Calculations on Pt3Cd3Sn2 (Pm, #6) with PBEsol yield a density of states within about 0.2 eV of the Fermi level of 0.331 states/eV per atom.

Calculations on double perovskite Ba2CaIrO6 (+1.6% uniaxial strain along [001]) with PBE (remark: not the ground state; doubtful) yield a density of states within about 0.2 eV of the Fermi level of 0.175 states/eV per atom and a spin polarisation near the Fermi level of 24.97 %.

With PBE, we obtain for CrTiCN (R3m, #160) (-3% biaxial strain in the (0001) plane) a density of states within about 0.2 eV of the Fermi level of 0.699 states/eV per atom, a mean Fermi velocity of 2.179 10⁵ m/s and a spin polarisation near the Fermi level of 42.40 %.

With r²SCAN, we obtain for ReO3 (P6322) a density of states within about 0.2 eV of the Fermi level of 0.210 states/eV per atom.

With PBE, we obtain for IrCo5 (Amm2, #38) (-2% biaxial strain in the (100) plane) a density of states within about 0.2 eV of the Fermi level of 1.094 states/eV per atom, a spin polarisation near the Fermi level of -30.07 %, a largest spin moment on one atom of 1.757 μB, an energy relative to the unstrained cell of 15.22 meV/atom and a mean in-plane stress, positive in tension of -10.80 GPa.

With r²SCAN, we obtain for SnGe3 (P3m1, #156) (+1.5% shear strain between [1-100] and [0001]) a density of states within about 0.2 eV of the Fermi level of 0.050 states/eV per atom.

With LDA, we obtain for C11b CuZr2 a density of states within about 0.2 eV of the Fermi level of 0.578 states/eV per atom and a mean Fermi velocity of 4.229 10⁵ m/s.

Calculations on SnPbGe2 (R3m, #160) with revPBE+SOC yield a density of states within about 0.2 eV of the Fermi level of 0.125 states/eV per atom.

Calculations on KNaVF6 (F-43m, #216) with PBEsol yield a density of states within about 0.2 eV of the Fermi level of 0.818 states/eV per atom, a spin polarisation near the Fermi level of 100 % and a largest spin moment on one atom of 0.953 μB.

Calculations on CdCoO2 (R-3m, #166) (+2.4% biaxial strain in the (0001) plane) with PBEsol (remark: doubtful: the average over energy may be far from the value at the Fermi level itself, and can even change the other way) yield a density of states within about 0.2 eV of the Fermi level of 1.098 states/eV per atom.

With PBE, we obtain for TiVS4 (P-3m1, #164) (on the lattice of TiSnS4) (remark: doubtful) a density of states within about 0.2 eV of the Fermi level of 0.391 states/eV per atom and a spin polarisation near the Fermi level of 81.82 %.

With PBE, we obtain for B2 WMo (Pm-3m, #221) (-0.75% biaxial strain in the (001) plane) a density of states within about 0.2 eV of the Fermi level of 0.523 states/eV per atom, an energy relative to the unstrained cell of 3.447 meV/atom and a mean in-plane stress, positive in tension of -4.109 GPa.

Calculations on Co2Ni2GeSi3 (Pm) (-2% uniaxial strain along [001]) with PBEsol yield a density of states within about 0.2 eV of the Fermi level of 0.332 states/eV per atom, an energy relative to the unstrained cell of 2.420 meV/atom and a uniaxial stress, positive in tension of -3.158 GPa.

With rev-vdW-DF2, we obtain for Au4N3Br2Cl (C2, #5) (+3% uniaxial strain along [100], other dimensions held) (remark: doubtful) a density of states within about 0.2 eV of the Fermi level of 0.248 states/eV per atom.

Calculations on Ta3Ge4Si2 (C222, #21) (+2% uniaxial strain along [001], other dimensions held) with PBEsol yield a density of states within about 0.2 eV of the Fermi level of 0.408 states/eV per atom and a uniaxial stress, positive in tension of 8.208 GPa.

Calculations on Ag2AuSn (P3m1) with PBE+rVV10L (remark: doubtful) yield a density of states within about 0.2 eV of the Fermi level of 0.303 states/eV per atom and a mean Fermi velocity of 11.10 10⁵ m/s.

Calculations on MnB2 (manganese diboride) (P6/mmm, #191) with AM05 (remark: not the ground state) yield a density of states within about 0.2 eV of the Fermi level of 0.349 states/eV per atom, a mean Fermi velocity of 4.499 10⁵ m/s, a spin polarisation near the Fermi level of -4.43 % and a largest spin moment on one atom of 1.731 μB. Experiment gives it an ordered moment of 2.6 μB (for Mn, by neutron diffraction).

Calculations on SnSb (P4/mmm) with r²SCAN yield a density of states within about 0.2 eV of the Fermi level of 0.520 states/eV per atom.

With vdW-DF, we obtain for SrCaRu2O6 (I-42m, #121) (at 12 GPa) a density of states within about 0.2 eV of the Fermi level of 0.566 states/eV per atom, a spin polarisation near the Fermi level of -26.82 % and a largest spin moment on one atom of 1.082 μB.

Calculations on Si2GeSn (P3m1, #156) (-4.5% biaxial strain in the (0001) plane, other dimensions held) with r²SCAN yield a density of states within about 0.2 eV of the Fermi level of 0.229 states/eV per atom, an energy relative to the unstrained cell of 50.48 meV/atom and a mean in-plane stress, positive in tension of -8.439 GPa.

Calculations on Ag3Sb (Pmmn, #59) (+3% biaxial strain in the (010) plane) with LDA yield a density of states within about 0.2 eV of the Fermi level of 0.238 states/eV per atom.

Calculations on Ir3Co7 (P3m1) (at 2.5 GPa) with PBEsol (remark: doubtful: the run may have ended in a false, metastable or unconverged electronic or spin state) yield a density of states within about 0.2 eV of the Fermi level of 1.109 states/eV per atom, a spin polarisation near the Fermi level of -16.61 % and a largest spin moment on one atom of 1.743 μB.

Calculations on Hf2Nb3N5 (R-3m, #166) (at 10 GPa) with PBEsol yield a density of states within about 0.2 eV of the Fermi level of 0.376 states/eV per atom.

Calculations on Co3Al4 (C2/m, #12) with PBEsol yield a density of states within about 0.2 eV of the Fermi level of 0.890 states/eV per atom.

Calculations on Ni3ZnN (Pm-3m, #221) (on the lattice of Mn3ZnN) with PBE yield a density of states within about 0.2 eV of the Fermi level of 0.688 states/eV per atom and a largest spin moment on one atom of 0.000 μB.

With rev-vdW-DF2, we obtain for AlNbAs2Cl2 (P2/m, #10) a density of states within about 0.2 eV of the Fermi level of 0.500 states/eV per atom.

Calculations on RbRu2Ge2 (Fddd, #70) (-2% biaxial strain in the (100) plane) with PBE (remark: doubtful) yield a density of states within about 0.2 eV of the Fermi level of 0.459 states/eV per atom.

Calculations on L10 PdMn with LDA (remark: not the ground state) yield a density of states within about 0.2 eV of the Fermi level of 0.503 states/eV per atom, a mean Fermi velocity of 4.984 10⁵ m/s, a spin polarisation near the Fermi level of -46.07 % and a largest spin moment on one atom of 3.760 μB. Measurements on PdMn (CuAuI type, P4/mmm) find an ordered moment of 4.4 μB (for Mn, 298 K, neutron diffraction).

With PBEsol, we obtain for ZrMoCoSi2 (I-4m2, #119) (+0.5% biaxial strain in the (001) plane) a density of states within about 0.2 eV of the Fermi level of 1.005 states/eV per atom, a spin polarisation near the Fermi level of -26.68 %, a largest spin moment on one atom of 0.689 μB, an energy relative to the unstrained cell of 0.494 meV/atom and a mean in-plane stress, positive in tension of 0.947 GPa.

With BLYP, we obtain for NbN (niobium nitride) (P6_3mc, #186) a density of states within about 0.2 eV of the Fermi level of 0.315 states/eV per atom and a mean Fermi velocity of 3.132 10⁵ m/s.

With r²SCAN, we obtain for Au3In4Sn2 (P3m1, #156) a density of states within about 0.2 eV of the Fermi level of 0.327 states/eV per atom.

With PBE, we obtain for TiIrO4 (I-4m2) (+1% uniaxial strain along [110]) a density of states within about 0.2 eV of the Fermi level of 0.610 states/eV per atom, an energy relative to the unstrained cell of 0.571 meV/atom and a uniaxial stress, positive in tension of 1.450 GPa.